Simulation summary

AgCuBr6 (space group R-3) by vdW-DF3-opt2 → V/N 25.8 Å^3/atom
Mn$_{2}$BaPSb (space group I4mm), without spin polarization by GGA-PBEsol → V/N 20.0 Å^3/atom
Ni3Sb2 (space group Ibam), +2% biaxial strain in the (001) plane by HSE06 → V/N 15.9 Å^3/atom
HgFr$_{4}$P$_{2}$ (space group R$\bar{3}$m) by PET-MAD-S 1.6 (machine-learned potential) → V/N 45.1 Å^3/atom
NaCl-type YSe by r²SCAN → V/N 23.9 Å^3/atom; vs experimental value: volume 23.76 Å³/atom (diffraction)
Ga$_{3}$AlTe$_{3}$Se (space group Cm) by HSE06+D3 → V/N 29.5 Å^3/atom
CuRu$_{4}$ (space group Immm) by r²SCAN → V/N 13.3 Å^3/atom
MnMg$_{4}$Se$_{4}$Te (space group I$\bar{4}$) by r²SCAN → V/N 27.4 Å^3/atom